Computed values

Q: What does PBEsol give for the Pd_Cu defect in CuAl (P6_3/mmc, no. 194) (1/18 substitution)?
A: The substitution energy is -1.55 eV.

Task: estimate the LAK result for the V_Sn^{0} defect in ordered Sn0.125Ge0.625Si0.25 (P3m1, no. 156) (supercell size: 32 atoms, reference: pure elements) (remark: doubtful: it includes the strain energy of another functional's geometry).
Answer: defect formation enthalpy ΔH_f 2.21 eV

Q: What does vdW-DF-cx give for rock-salt NaI(110) surface (d_slab = 4.5 Å)?
A: The calculated E_gap is 3.34 eV.
Experimentally, bulk NaI (Fm-3m) has a band gap of 5.9 eV (300 K, Tl-activated scintillator).

Task: estimate the HSE06@PBE result for an isolated sheet of GaLiCl4 (C2/m, no. 12) (1-layer-thick film).
Answer: conduction band minimum below the vacuum level 4.12 eV

Task: estimate the revPBE+D3(BJ) result for AlGaO3(11-20) surface (R-3, no. 148) (d_slab = 7.4 Å).
Answer: conduction band minimum below the vacuum level 4.68 eV

Task: estimate the PBEsol result for NbTaLi2O6 (Amm2, no. 38) (remark: without LO-TO splitting).
Answer: highest Γ-point phonon frequency 882 cm⁻¹

Q: What does PBE give for the (11-20) surface of YAlO3 (R-3c) (5.3 Å film)?
A: The conduction band minimum below the vacuum level is 2.30 eV.

Task: estimate the PBEsol result for SnHfSr2O6(100) surface (I4/m, no. 87) (d_slab = 5.7 Å).
Answer: conduction band minimum below the vacuum level 2.49 eV

Task: estimate the PBEsol result for Bi3Sr(111) surface (Pm-3m, no. 221) (d_slab = 5.8 Å).
Answer: calculated E_gap 0.00 eV
When bulk Bi3Sr (L1_2, Pm-3m) is measured, the band gap is 0 eV (a metal, no gap).

Task: estimate the PBE result for Zr3CN2 (I4/mmm).
Answer: unit-cell parameter a 3.273 angstrom, cell parameter along the c axis 13.96 angstrom, density 6.970 g/cm^3, average nearest-neighbor distance 2.303 angstrom and smallest interatomic separation 2.292 angstrom

Task: estimate the LAK result for cubic CrK2F6.
Answer: volume per atom 14.3 Å^3/atom

Task: estimate the PBEsol result for FeMnS2O8 (C2/m, no. 12) (remark: doubtful: it includes the strain energy of another functional's geometry).
Answer: alloy formation enthalpy from the Cmcm parent compounds MnSO4 and FeSO4 -2.383 meV per atom

Task: estimate the PBE result for geikielite (MgTiO3) (R-3).
Answer: volume per atom 10.5 Å^3/atom
Experiment gives it a volume of 10.25 Å³/atom (diffraction).

Q: What does PET-OMat-S (machine-learned potential) give for HgZnK8P2As2 (Pm, no. 6)?
A: The ΔE_f is -0.42 eV/atom.

Q: What does HSE06 give for the (10-10) surface of cinnabar (HgS) (P3_221, no. 154) (d_slab = 4.8 Å) (remark: doubtful: a label or description may not fit the structure that was computed)?
A: The calculated E_gap is 2.21 eV.
When bulk HgS (P3221) is measured, the band gap is 2.0 eV.

Q: What does PET-MAD-S 1.6 (machine-learned potential) give for CsCl-type AlRu(110) surface (d_slab = 8.4 Å)?
A: The E_surf is 2.44 J m-2.

Task: estimate the PBE result for an isolated sheet of MoSe2.
Answer: unit-cell parameter a 3.317 angstrom, average nearest-neighbor distance 2.541 angstrom, vertical height h between the lowest and highest atoms 3.339 angstrom and mean interatomic distance between selenium and its 3 nearest neighbouring atoms 2.541 angstrom

Q: What does PBEsol give for the (100) surface of In2BAs3 (Imm2) (9.8 Å film)?
A: The average nearest-neighbor distance is 2.252 angstrom, the geometric slab thickness excluding atomic radii is 8.442 angstrom and the smallest interatomic separation is 2.022 angstrom.

Q: What does PBE give for CoB(001) surface (Pnma, no. 62) (d_slab = 7.8 Å)?
A: The electronic DOS in a window of about ±0.2 eV centered on the Fermi energy is 0.787 states/eV per atom.

Q: What does WC give for a neutral Cl vacancy in LiCl (Immm) (under -2% of biaxial strain in the (110) plane, 32-atom cell)?
A: The net μ_spin per cell is 1 μB and the maximum spin magnetic moment on a single atom is 0.125 μB.

Q: What does HSE06@PBE give for γ-TeO2 (P212121)?
A: The calculated smallest valence-to-conduction band gap at the same k-point is 4.370 eV.
When TeO2 (alpha-TeO2 (paratellurite), P41212) is measured, the smallest direct gap is 3.79 eV (powder, diffuse reflectance spectroscopy).

Q: What does r2SCAN give for the N_O defect (site 1 of 2) in Mg2SiO4 (P-3m1, no. 164) (1/24 substitution)?
A: The net μ_spin per cell is 1 μB and the maximum spin magnetic moment on a single atom is 0.480 μB.

Q: What does vdW-DF-cx give for In3Ag2(10-10) surface (P-3m1, no. 164) (d_slab = 8.1 Å) (remark: doubtful: it includes the strain energy of another functional's geometry)?
A: The E_surf is 0.86 J m-2.

Task: estimate the PBE result for CuCo(11-20) surface (P-6m2, no. 187) (d_slab = 6.1 Å) (remark: doubtful: it includes the strain energy of another functional's geometry).
Answer: E_surf 2.43 J m-2